Computed values

## GaBP2 in P-4m2, tetragonal
GW (G0W0 from PBE) results
calculated smallest direct gap: 1.058 eV

## ZrHfGe2O8 in P422, tetragonal
PBEsol results
calculated smallest direct gap: 3.715 eV

## SnCdO3 in C2/m, monoclinic
HSEsol results
calculated smallest direct gap: 2.172 eV
experiment: SnCdO3 (Pnma): band gap = 3.0 eV (powder)

## tetragonal SrTiO3 in I4/mcm, +4.5% shear strain between [110] and [001]
r2SCAN results
calculated smallest direct gap: 2.411 eV
experiment: unstrained SrTiO3 (perovskite, I4/mcm): band gap = 3.26 eV (single crystal, 3 K, optical absorption)

## rock-salt PbSe
PBE0 results
calculated smallest direct gap: 1.351 eV
experiment: smallest direct gap = 0.29 eV (rocksalt, 300 K, direct)

## ZrHfS4 in P-4m2
GLLB-SC results
calculated smallest direct gap: 2.006 eV

## rock-salt NaBr in Fm-3m, cubic, +1.5% biaxial strain in the (111) plane, other dimensions held
GW (G0W0 from PBE) results
calculated smallest direct gap: 6.373 eV
experiment: unstrained NaBr (Fm-3m): band gap = 7.4 eV

## AlBN2 in P-6m2, at 1.5 GPa
HSE06 results
calculated smallest direct gap: 3.501 eV

## ordered AlSe0.75S0.25 in P3m1, trigonal
GW (G0W0 from PBE) results
calculated smallest direct gap: 3.304 eV

## Mg2ZnO3 in Pmmm, at 3 GPa
HSE06@PBE results
calculated smallest direct gap: 4.658 eV

## InTlS2 in I4/mcm, tetragonal, on the lattice of TlInSe2
HSE06@PBE results
calculated smallest direct gap: 1.671 eV
experiment: unstrained InTlS2 (monoclinic layered, C2/c): smallest direct gap = 2.28 eV (300 K, optical measurements)

## Al3Y3In2N8 in Pm, monoclinic
HSE06@PBE results
calculated smallest direct gap: 2.329 eV